Calculated properties

formula  space group  case  functional  result  experiment
HgSTe2Zn2  No. 156  -  DFT-PBEsol  softest optical mode frequency at q = 0 (negative if unstable) 21.35 cm^-1  -
β-MgCl2  P-3m1  +1% biaxial strain in the (0001) plane  r²SCAN+D3(BJ)  softest optical mode frequency at q = 0 (negative if unstable) 162.1 cm^-1  -
NiSc  No. 221  (001) plane strained biaxially by +1.5%  DFT-PBEsol  softest optical mode frequency at q = 0 (negative if unstable) 191.7 cm^-1  -
Cd6S3Se2Te  No. 123  -  PET-MAD-S 1.6 (machine-learned potential)  softest optical mode frequency at q = 0 (negative if unstable) -46.78 cm^-1  -
CLi4SrTe  No. 160  -  PET-OMat-S (machine-learned potential)  softest optical mode frequency at q = 0 (negative if unstable) 59.96 cm^-1  -
cubic hafnium oxide  No. 225  -  DFT-PBE  softest optical mode frequency at q = 0 (negative if unstable) 217.1 cm^-1  -
tetragonal perovskite lead titanate  -  fixed BaTiO3 cell  DFT-PBEsol  softest optical mode frequency at q = 0 (negative if unstable) 43.73 cm^-1  -
Fe2Pd  No. 164  -  PET-OMat-S (machine-learned potential)  softest optical mode frequency at q = 0 (negative if unstable) -34.55 cm^-1  -
CoPdSi4  No. 141  -  MACE-MPA-0 (machine-learned potential)  softest optical mode frequency at q = 0 (negative if unstable) 91.97 cm^-1  -
FePd  P63/mmc  -  DFT-PBE  softest optical mode frequency at q = 0 (negative if unstable) 66.50 cm^-1  -
BP  -  sheet  DFT-r2SCAN  softest optical mode frequency at q = 0 (negative if unstable) 306.5 cm^-1  -
CGa2S  No. 160  uniaxially strained by +1% along [0001]  DFT-PBE  softest optical mode frequency at q = 0 (negative if unstable) 100.8 cm^-1  -
half-Heusler MnCoSb  F-43m  -  DFT-PBEsol  softest optical mode frequency at q = 0 (negative if unstable) 195.6 cm^-1  -
AsClCuGa  No. 24  -  DFT-PBE  softest optical mode frequency at q = 0 (negative if unstable) -38.34 cm^-1  -
KNbO3  Amm2  +1% uniaxial strain along [100]  DFT-PBE  softest optical mode frequency at q = 0 (negative if unstable) -151.6 cm^-1; mean electronic dielectric constant ε∞ 5.252  unstrained KNbO3 (Amm2): electronic permittivity 4.69
Ca2O6TiZr  No. 123  -  SevenNet-l3i5 (machine-learned potential)  softest optical mode frequency at q = 0 (negative if unstable) -262.4 cm^-1  -
ordered Sc0.5In0.5N  No. 33  -  PET-MAD-S 1.6+D3(BJ) (machine-learned potential)  softest optical mode frequency at q = 0 (negative if unstable) 99.13 cm^-1  -
C2NbTi  No. 186  -  PET-OMat-S (machine-learned potential)  softest optical mode frequency at q = 0 (negative if unstable) 111.3 cm^-1  -
InN4Sc2Y  No. 139  -  PET-MAD-S 1.6 (machine-learned potential)  softest optical mode frequency at q = 0 (negative if unstable) 161.7 cm^-1  -
CNNb2  No. 25  (100) plane strained biaxially by -1%  DFT-PBE  softest optical mode frequency at q = 0 (negative if unstable) 186.8 cm^-1  -
cubic potassium tantalate  -  (001) plane strained biaxially by -3.6%, remaining dimensions unchanged  DFT-PBEsol  softest optical mode frequency at q = 0 (negative if unstable) -142.3 cm^-1; mean electronic dielectric constant ε∞ 5.404; mean long-wavelength refractive index 2.325; signed birefringence (nε − nω) 0.018  unstrained KTaO3 (Pm-3m): electronic permittivity 4.3 (single crystal, infrared reflectivity), refractive index 2.229 (single crystal, at 633 nm)
α-tantalum hemicarbide  -  -  DFT (LDA)  softest optical mode frequency at q = 0 (negative if unstable) 131.7 cm^-1  -
ordered MgSe0.25Te0.75  No. 156  (0001) plane strained biaxially by +1.5%  DFT-PBE  softest optical mode frequency at q = 0 (negative if unstable) 32.56 cm^-1; mean electronic dielectric constant ε∞ 5.361  -
cadmium chloride (CdCl2)  No. 164  -  PBE+D3(BJ)  softest optical mode frequency at q = 0 (negative if unstable) 127.8 cm^-1; mean electronic dielectric constant ε∞ 3.486; mean long-wavelength refractive index 1.867  CdCl2 (R-3m): refractive index 1.85 (at 589 nm, middle principal value)